{"compound": "InGaSSe", "space_group": "R3m", "system": "2D sheet, 4 monolayers", "method": "HSE06@PBE", "remark": "doubtful", "ionization energy [eV]": 6.48}
{"compound": "Ag₃Cu₄Al₃", "space_group": "P3m1", "system": "platinum substitutional on copper (Pt_Cu) (site 3 of 4), 6.25% Pt substitution", "method": "DFT (r2SCAN)", "remark": "doubtful: the k-mesh, or the interpolation on it, may be too coarse", "density of states within about 0.4 eV of the Fermi level [states/eV per atom]": 0.225}
{"compound": "diamond-cubic germanium", "space_group": "Fd-3m", "method": "PET-MAD-S 1.6 (machine-learned potential)", "volume [Å³ per atom]": 23.0, "measured": "volume = 22.64 Å³/atom (298 K, diffraction)"}
{"compound": "cobalt disilicide (CoSi₂)", "system": "film with its surfaces parallel to the (111) planes, roughly 9 Å in thickness, outermost Si sites occupied by W", "method": "DFT-PBEsol", "computed band gap [eV]": 0.00}
{"compound": "InI", "space_group": "Cmcm", "system": "(001) surface, 4.7 Å film", "method": "DFT-PBEsol", "computed band gap [eV]": 1.76}
{"compound": "CoCu", "space_group": "P-6m2", "system": "(11-20) surface, 4.9 Å film", "method": "DFT-PBEsol", "density of states within about 0.2 eV of the Fermi level [states/eV per atom]": 1.165, "spin polarisation near the Fermi level [%]": -63.03, "largest spin moment on one atom [μB]": 1.819}
{"compound": "Sb₆SSe₄Te₄", "space_group": "Cm", "system": "neutral missing selenium atom (v_Se) (3-fold site), 30-atom cell, μi = μi(pure element)", "method": "r2SCAN+D3(BJ)", "formation energy [eV]": 1.52}
{"compound": "Cd₂SbPS₆", "system": "neutral missing cadmium atom (v_Cd) in a sheet, 30-atom host supercell", "method": "DFT-PBEsol", "height between the outermost atoms [Å]": 3.693, "mean outward shift of the defect site's first shell of neighbours [Å]": 0.102, "largest shift of a host atom [Å]": 0.237}
{"compound": "Fe₂PtNi₃", "space_group": "P4/mmm", "method": "WC", "density of states within about 0.2 eV of the Fermi level [states/eV per atom]": 1.022, "spin polarisation near the Fermi level [%]": -56.29, "largest spin moment on one atom [μB]": 2.734}
{"compound": "MgZnTe2", "space_group": "P3m1", "system": "(11-20) surface, 11.2 Å film", "method": "PBE0@PBE", "computed band gap [eV]": 3.46}
{"compound": "ordered Hg₀.₅Zn₀.₅F₂", "system": "film with its surfaces parallel to the (100) planes, film thickness ca. 10 Å, Miller indices {110} in the underlying tetragonal lattice, Cl substitution at the outermost F positions", "method": "HSE06@PBE", "computed smallest direct gap [eV]": 2.015}
{"compound": "GaAl₃P₃As", "space_group": "Pmm2", "system": "cadmium substitutional on gallium (Cd_Ga), 1 in every 4 substituted", "method": "DFT-PBE", "substitution energy [eV]": 1.55}
{"compound": "lithium hydrogen sulfide (LiHS)", "space_group": "Pmc2₁", "system": "neutral missing sulfur atom (v_S) (site 2 of 2), 24-atom host supercell", "method": "DFT (r2SCAN)", "mean outward shift of the defect site's first shell of neighbours [Å]": -1.472, "largest shift of a host atom [Å]": 1.472}
{"compound": "Zr₂Ga", "space_group": "I4/mcm", "system": "neutral oxygen at an interstitial site (Oᵢ), 24-atom host supercell", "method": "DFT (r2SCAN)", "density of states within about 0.4 eV of the Fermi level [states/eV per atom]": 0.787}
{"compound": "calcium metavanadate (CaV₂O₆)", "space_group": "C2/m", "system": "neutral interstitial calcium (Caᵢ), 27-atom cell, μi = μi(pure element)", "method": "PW91", "remark": "doubtful: it includes the strain energy of another functional's geometry", "formation energy [eV]": -3.86}
{"compound": "GaP", "system": "(0001) film, about 13 Å thick, with In for the outermost Ga", "method": "DFT-PBEsol", "density of states within about 0.2 eV of the Fermi level [states/eV per atom]": 0.546}
{"compound": "Al₈Te₄SeS₃", "system": "2D sheet", "method": "DFT-PBEsol", "hole mass (harmonic mean over directions) [m_e]": 0.209}
{"compound": "CsLiBrCl", "space_group": "P4/nmm", "method": "PET-OMat-S (machine-learned potential)", "volume [Å³ per atom]": 32.4}
{"compound": "AlN", "space_group": "P-6m2", "system": "sheet, 1 layer", "method": "DFT (LDA)", "ionization energy [eV]": 5.61, "measured": "AlN (P63mc): ionisation energy = 9.5 eV (air-exposed epitaxial film, unchanged after sputter and anneal, synchrotron ARUPS)"}
{"compound": "RhSn", "space_group": "P2₁3", "system": "(001) surface, slab thickness = 7.7 Å", "method": "DFT-PBEsol", "surface energy [J/m²]": 1.20}
{"compound": "boron arsenide (BAs)", "space_group": "Fmm2", "system": "2D sheet, 4 monolayers", "method": "rVV10", "electron affinity [eV]": 4.42}
{"compound": "stannous oxide (SnO)", "space_group": "Pmn2₁", "system": "2D sheet, 1L nanosheet", "method": "PBE+D3(BJ)", "remark": "doubtful", "lattice constant b [Å]": 3.853}
{"compound": "tin(IV) selenide (SnSe₂)", "space_group": "Fd-3m", "method": "DFT-PBEsol", "formation energy [eV per atom]": -0.34, "measured": "SnSe2 (P-3m1): formation enthalpy = -125 kJ/mol (298 K)"}
{"compound": "GaBP₂", "space_group": "P3m1", "system": "(11-20) surface, slab thickness = 5.2 Å", "method": "PET-MAD-S 1.6 (machine-learned potential)", "surface energy [J/m²]": 0.80}
{"compound": "B₂NP", "space_group": "P3m1", "system": "(11-20) surface, slab thickness = 5.8 Å", "method": "revPBE", "remark": "doubtful: it includes the strain energy of another functional's geometry", "surface energy [J/m²]": -0.50}
{"compound": "RbKBrI", "space_group": "P4/mmm", "method": "PBE+D3(BJ)", "computed smallest direct gap [eV]": 4.097}
{"compound": "MgGaAlO₄", "space_group": "Imma", "method": "DFT-PBEsol", "lattice constant a [Å]": 5.781, "lattice constant b [Å]": 5.859, "lattice constant c [Å]": 8.256}
{"compound": "cubic perovskite BZO", "system": "neutral missing barium atom (v_Ba), 40-atom cell, μi = μi(pure element)", "method": "DFT-PBEsol", "remark": "doubtful: it includes the strain energy of another functional's geometry", "formation energy [eV]": 8.72}
{"compound": "Al₄P₂AsSb", "space_group": "R3m", "system": "(11-20) surface, slab thickness = 10.1 Å", "method": "hybrid DFT (HSE06)", "computed band gap [eV]": 1.06}
{"compound": "Mg₂MoN₂Cl", "space_group": "P-6m2", "method": "DFT-PBEsol", "remark": "doubtful", "density of states within about 0.4 eV of the Fermi level [states/eV per atom]": 0.441}
{"compound": "Ta2O5", "space_group": "Cmmm", "system": "(010) surface, 13.0 Å film", "method": "DFT-PBEsol", "electron affinity [eV]": 4.72, "measured": "Ta2O5 (phase not stated): electron affinity = 3.3 eV"}
{"compound": "Al2O3", "space_group": "R-3", "method": "PBE0@PBE", "computed band gap [eV]": 8.48, "measured": "Al2O3 (α, R-3c): band gap = 8.8 eV (direct)"}